Comparing methods with experiment: volume

### K2Sn(OH)6 (R-3)
| source | value | notes |
|---|---|---|
| measured | 10.55 Å³/atom | diffraction |
| DFT (LDA) | 9.538 Å³/atom | calculated |
| DFT (PBE) | 10.99 Å³/atom | calculated |
| hybrid DFT (HSE06) | 10.71 Å³/atom | calculated |
| r²SCAN+rVV10 | 10.16 Å³/atom | calculated |
| MACE-MPA-0 (machine-learned potential) | 11.35 Å³/atom | calculated |
| DFT (r2SCAN) | 10.42 Å³/atom | calculated |

### Pb(HCO2)2 (P212121)
| source | value | notes |
|---|---|---|
| measured | 11.78 Å³/atom | 297 K, diffraction |
| r²SCAN+rVV10 | 11.4 Å³/atom | calculated |

### CsUVO6 (P21/c)
| source | value | notes |
|---|---|---|
| measured | 17.31 Å³/atom | diffraction |
| DFT (r2SCAN) | 17.64 Å³/atom | calculated |
| r²SCAN+rVV10 | 17.09 Å³/atom | calculated |

### Ti(NO3)4 (P21/c)
| source | value | notes |
|---|---|---|
| measured | 13.18 Å³/atom | diffraction |
| HSE06+D3 | 13.28 Å³/atom | calculated |
| r²SCAN+rVV10 | 12.19 Å³/atom | calculated |

### (C4H3O2N2F)(C2H3OF3) (P21)
| source | value | notes |
|---|---|---|
| measured | 10.18 Å³/atom | 150 K, diffraction |
| r²SCAN+rVV10 | 9.59 Å³/atom | calculated |

### TlLaGeSe4 (Pbca)
| source | value | notes |
|---|---|---|
| measured | 28.07 Å³/atom | 175 K, diffraction |
| r²SCAN+rVV10 | 28.09 Å³/atom | calculated |

### Tl2B4O7 (P-1)
| source | value | notes |
|---|---|---|
| measured | 13.35 Å³/atom | diffraction |
| DFT (r2SCAN) | 13.44 Å³/atom | calculated |

### Cs2Ag2ZrTe4 (C222)
| source | value | notes |
|---|---|---|
| measured | 35.74 Å³/atom | diffraction |
| HSE06+D3 | 34.26 Å³/atom | calculated |
| hybrid DFT (HSE06) | 38.04 Å³/atom | calculated |
| r²SCAN+rVV10 | 36.19 Å³/atom | calculated |
| DFT (r2SCAN) | 37.61 Å³/atom | calculated |
| DFT (PBE) | 38.34 Å³/atom | calculated |